[r2SCAN] CdBr2, sheet, on the lattice of CdCl2: electron effective mass m* = 0.39 mₑ
[PBE+D3(BJ)] Janus SSeSn, (0001)-plane biaxial strain: +1.5%, cell clamped out of plane: orientationally averaged effective hole mass (harmonic average) = 0.540 mₑ, elastic strain energy = 4.563 meV/atom, average in-plane normal stress (+ tensile, − compressive) = 2.010 GPa
[GFN1-xTB (tight binding)] In3PAs2 (Imm2): compression modulus = 57 GPa
[LDA] InN (P63/mmc): atomic volume = 12.8 Å3/atom; vs measured: InN (P63mc): volume 15.39 Å³/atom (diffraction)